DFT results

Mg4ZrSnO8 in P2/m was studied in DFT-PBEsol, where its static relative permittivity equals 14.0.
Within PBE+D4, KLiSe in P4/nmm is found to have a static relative permittivity of 8.3.
Within PBE+D3(BJ), Mg₂ZnCl₆ in C2/m (biaxial ε∥ = -1%, (001) plane) is found to have a static relative permittivity of 6.3.
Within DFT-PBE, In₂GaAlO₆ in P6̄m2 is found to have a static relative permittivity of 11.9.
CaC2-type BaO₂ (biaxial ε∥ = +1.6%, (100) plane) was studied in PBE+D3(BJ), where its static relative permittivity equals 17.1. When unstrained BaO2 (C11, I4/mmm) is measured, the static permittivity is 10.7 (at 2 MHz).
CsP₄F₁₃ in I4̄ (in the unit cell of CsAs₄F₁₃) was studied in DFT-PBEsol, where its static relative permittivity equals 9.1.
AlN (+1.2% [0001]/[11̄00] shear strain) was studied in DFT-PBE, where its static relative permittivity equals 8.7. Experiment gives unstrained AlN (P63mc) a static permittivity of 8.8 (298 K).
defect chalcopyrite ZnGa2Se4 in I-4 (+1% biaxial strain in the (001) plane) was studied in DFT-PBEsol, where its static relative permittivity equals 11.0.
Within DFT-PBEsol, ordered Ga₀.₂₅Al₀.₇₅N in P4̄m2 (pressure: 10 GPa) is found to have a static relative permittivity of 8.4.
rutile GeO₂ in P4₂/mnm (+1.5% equibiaxial strain in (001), other strain components zero) was studied in DFT-PBE (remark: doubtful), where its static relative permittivity equals 17.6. In the lab, unstrained GeO2 (P42/mnm) shows a static permittivity of 14.5 (single crystal, in the basal plane, infrared reflectance).
Within DFT-PBEsol, wurtzite AlSb (remark: doubtful) is found to have a static relative permittivity of 13.0. Measurements on AlSb (F-43m) find a static permittivity of 12.04.
Within DFT-PBEsol, GaAlN2 in Pmc21 (-2% uniaxial strain along [010]) is found to have a static relative permittivity of 9.4.
Within DFT-PBE, HAlO2 in Pmn21 is found to have a static relative permittivity of 10.3.
InGaAl₂N₄ in P4̄2m was studied in DFT-PBEsol, where its static relative permittivity equals 10.1.
wurtzite BeO in P6₃mc (biaxial ε∥ = -0.5%, (0001) plane) was studied in DFT-PBEsol, where its static relative permittivity equals 7.0. In the lab, unstrained BeO (P63mc) shows a static permittivity of 6.6 (microwave).
Within DFT-PBEsol, Sc₃InAl₂N₆ in Cm (biaxial ε∥ = +0.75%, (001) plane) (remark: doubtful) is found to have a static relative permittivity of 40.3.
Cd4S3Se in Pm was studied in DFT-PBEsol (remark: doubtful), where its static relative permittivity equals 10.1.
Within PBE+D3(BJ), orthorhombic SiS₂ is found to have a static relative permittivity of 5.5.
Within DFT-PBE, orthorhombic MgGeN₂ in Pna2₁ (biaxial ε∥ = -2.25%, (001) plane) is found to have a static relative permittivity of 8.9.
ordered ZnTe₀.₅Se₀.₅ in P4̄m2 (biaxial ε∥ = +1%, (100) plane) was studied in DFT-PBE (remark: doubtful), where its static relative permittivity equals 12.1.
Within DFT-PBEsol, LuCl₃ in P6₃/m is found to have a static relative permittivity of 8.7.
Within DFT (LDA), RbBr in Pm3̄m (+4.5% [001]/[110] shear strain) is found to have a static relative permittivity of 6.9. In experiments on unstrained RbBr (NaCl type, Fm-3m), the static permittivity is 4.86.
Within DFT-PBEsol, ordered Mg₀.₅Zn₀.₅Se in R3m (pressure: 4.5 GPa) is found to have a static relative permittivity of 8.2.
Within DFT-PBEsol, rock-salt MgS is found to have a static relative permittivity of 14.8. As measured, it has a static permittivity of 11 (rock salt).
chalcopyrite ZnSiAs2 in I-42d was studied in DFT-PBE (remark: doubtful), where its static relative permittivity equals 15.1.
Pb₂F₃Cl in R3m was studied in DFT-PBEsol, where its static relative permittivity equals 21.6.
Within DFT-PBEsol, Rb₄CdAsP in R3m (remark: doubtful) is found to have a static relative permittivity of 8.7.
Within DFT-PBE, Pb₂ZrTiO₆ in Amm2 is found to have a static relative permittivity of 132.5. Measurements on PbZr0.5Ti0.5O3 (alloy) find a static permittivity of 625 (bulk ceramic).
Within DFT-PBEsol, HfSn₃O₈ in Pmmm (biaxial ε∥ = +3%, (010) plane) (remark: doubtful) is found to have a static relative permittivity of 17.6.
Ca₂ZnN₂ in I4/mmm (+1.2% axial strain in the [110] direction) was studied in DFT-PBE (remark: doubtful), where its static relative permittivity equals 16.6.
Y₂Ti₂O₅S₂ in I4/mmm (pressure: 12 GPa) was studied in DFT-PBEsol (remark: doubtful), where its static relative permittivity equals 23.4.
Within DFT (LDA), AlBN2 in P3m1 (at 8 GPa) is found to have a static relative permittivity of 9.6.